Simulation summary

Q: What does HSEsol give for a Pb2ZrTiO6(010) slab [Amm2] (thickness t = 12.0 Å)?
A: The E_vac − E_CBM is 2.8 eV.

Task: estimate the HSE06@PBE result for an ordered AlP0.5As0.5(11-20) slab [P3m1] (thickness t = 9.9 Å).
Answer: calculated band-gap energy 2.3 eV

Task: estimate the DFT-LDA result for a wurtzite CdTe(10-10) slab (thickness t = 4.0 Å).
Answer: valence band maximum below the vacuum level 5.7 eV
Experiment gives CdTe (F-43m) an ionisation energy of 5.7 eV.

Task: estimate the optB88-vdW result for the (110) surface of RuRhCo2 [P4/mmm] (7.4 Å film) (remark: doubtful: it includes the strain energy of another functional's geometry).
Answer: γ_surf 2.9 J/m^2

Q: What does DFT (PBE) give for In2GaAl3P2N4 [P1]?
A: The directionally averaged hole effective mass (harmonic mean) is 0.686 m_e and the alloy formation enthalpy from the P31m parent compounds In2GaAl3N6 and In2GaAl3P6 is 90.55 meV per atom.

Q: What does PBE+D3(BJ) give for BiSbS3 [Cm]?
A: The effective mass of electrons is 0.23 m_e.

Task: estimate the r2SCAN meta-GGA result for Au on the Pt site (Au_Pt) in RuIrPtNiAl4 [Pmmm] (1 of 4 replaced).
Answer: DOS within ~0.4 eV of EF 0.333 states/eV per atom

Q: What does r2SCAN meta-GGA give for the (11-20) surface of K4HgP2 [R-3m] (5.6 Å film)?
A: The calculated band-gap energy is 0.8 eV.

Q: What does r2SCAN+SOC give for orthorhombic PtSi (remark: doubtful: it includes the strain energy of another functional's geometry)?
A: The ΔHf is -0.7 eV per atom.
Measurements on it find a formation enthalpy of -120 kJ/mol (298.15 K).

Task: estimate the DFT (PBEsol) result for VNbCN [P3m1] (under -1.5% of biaxial strain in the (0001) plane).
Answer: DOS within ~0.4 eV of EF 0.467 states/eV per atom

Task: estimate the DFT (PBEsol) result for a B2 CoFe(110) slab [Pm-3m] (thickness t = 9.9 Å).
Answer: net magnetic moment μ 2.2 μB/atom

Task: estimate the DFT (PBE) result for Si on the In site (Si_In) in ordered In0.5Al0.5N [P3m1] (1 of 9 replaced) (remark: doubtful).
Answer: substitution energy E_sub -2.3 eV

Q: What does r2SCAN meta-GGA give for an alpha-GeTe(11-20) slab (thickness t = 8.4 Å)?
A: The valence band maximum below the vacuum level is 4.9 eV.

Task: estimate the HSE06@PBE result for SnF2 [P41212].
Answer: calculated minimum direct band gap 4.887 eV

Task: estimate the rigid-ion Morse (force field) result for MgZn5O6 [P31m].
Answer: bulk elastic modulus 145 GPa

Q: What does HSEsol give for a SrCdF4(11-20) slab [R-3m] (thickness t = 7.9 Å)?
A: The E_vac − E_CBM is 2.1 eV.

Task: estimate the r2SCAN+D3(BJ) result for a 2D slab of beta-GaSe [P6_3/mmc] (2 layers thick).
Answer: valence band maximum below the vacuum level 5.7 eV
Experimentally, GaSe (P-6m2) has an ionisation energy of 5.4 eV (ultraviolet photoemission in ultrahigh vacuum).

Task: estimate the DFT (PBEsol) result for Mo on the vanadium site (Mo_V) in ZrVF6 [I4/mmm] (1 of 4 replaced).
Answer: cell parameter a 5.742 Å, unit-cell edge length c 8.115 Å, doped-site bond distance d_avg, averaged over the 6 nearest neighbours 2.053 Å and lattice volume change on a per-atom basis 1.578 %

Task: estimate the r2SCAN meta-GGA result for the (11-20) surface of GaAl2PAs2 [P3m1] (4.0 Å film) (remark: doubtful: it includes the strain energy of another functional's geometry).
Answer: γ_surf 0.7 J/m^2

Q: What does optB88-vdW give for Sn4Ge4Te9S3 [P1]?
A: The directionally averaged hole effective mass (harmonic mean) is 0.705 m_e.

Q: What does rev-vdW-DF2 give for a 2D slab of HfSSe [Cm] (1L)?
A: The valence band maximum below the vacuum level is 5.9 eV.

Q: What does r2SCAN meta-GGA give for the (100) surface of Ti2Cu [I4/mmm] (4.3 Å film)?
A: The average nearest-neighbour interatomic distance is 2.602 Å, the z_max − z_min of the slab's atomic positions is 3.194 Å and the shortest interatomic distance is 2.549 Å.

Task: estimate the SevenNet-0 (machine-learned potential) result for In6AlGaN8 [Cm].
Answer: V/N 15 Å³ per atom

Q: What does DFT (PBEsol) give for Sc2TiSiO7 [Cm]?
A: The bulk elastic modulus is 146 GPa.